## Hf₃Se₈Zr (Amm2, orthorhombic)
GGA-PBEsol results
density: 7.575 g/cm³
mean distance to the nearest neighbour: 2.650 Å
lattice constant a: 4.569 Å
lattice constant b: 9.110 Å
lattice constant c: 13.26 Å
mean distance from the Se site to its first shell of neighbours: 2.845 Å

## Rh, pressurized to 15 GPa
PET-MAD-S 1.6 (machine-learned potential) results
volume: 13.0 Å³/atom
experiment: Rh (Fm-3m) at ambient pressure: volume = 13.75 Å³/atom (diffraction)

## Pb6SiO8 (P63mc)
GGA-PBE results
remark: doubtful: it includes the strain energy of another functional's geometry
formation energy: -1.37 eV/atom

## cubic AlKO₂
GGA-PBEsol results
computed smallest direct gap: 2.921 eV

## B₂MgO₆Sr₂ (C2/m, monoclinic), biaxially strained by +0.75% in the (010) plane
GGA-PBE results
volume: 11.8 Å³/atom
experiment: unstrained B2MgO6Sr2 (C2/m): volume = 11.35 Å³/atom (113 K, diffraction)

## MnRhAsBi (P3m1)
GGA-PBE results
net magnetic moment: 1.02 μB/atom

## D019 YAl3 (P63/mmc)
r²SCAN results
lowest optical phonon at the zone centre (negative if imaginary): 131.3 cm⁻¹

## BaMnWHfO6 (F-43m)
GGA-PBE results
density of states within about 0.2 eV of the Fermi level: 0.472 states/eV per atom
spin polarisation near the Fermi level: -21.39 %
largest spin moment on one atom: 3.906 μB